Calculated properties

Q: What does r2SCAN give for Sr2CaB2O6 (space group C2/m)?
A: The gap slope with pressure is 36.6 meV/GPa, the calculated gap slope with log volume is -3.52 eV, the calculated least direct gap slope with log volume is -3.63 eV and the hydrostatic bulk modulus is 96.3 GPa.

Q: What does r2SCAN give for Ca3AlN3 (space group P21/c)?
A: The gap slope with pressure is 67.1 meV/GPa, the calculated gap slope with log volume is -6.87 eV and the hydrostatic bulk modulus is 102 GPa.

Q: What does r2SCAN+rVV10 give for C12H8Cl2MnN4 (space group P2_1/c)?
A: The gap slope with pressure is -162 meV/GPa, the calculated gap slope with log volume is 2.67 eV, the calculated least direct gap slope with log volume is 2.66 eV, the log moment slope with log volume is 0.03 and the hydrostatic bulk modulus is 16.4 GPa.

In experiments on Bi2Se3 (R-3m), the bulk modulus is 32.9 GPa (powder, equation-of-state fit).
Q: What does r2SCAN+rVV10 give for bismuth selenide (Bi2Se3) (space group P2_1/m)?
A: The gap slope with pressure is 21.6 meV/GPa, the calculated gap slope with log volume is -0.66 eV, the calculated least direct gap slope with log volume is 1.87 eV and the hydrostatic bulk modulus is 30.4 GPa.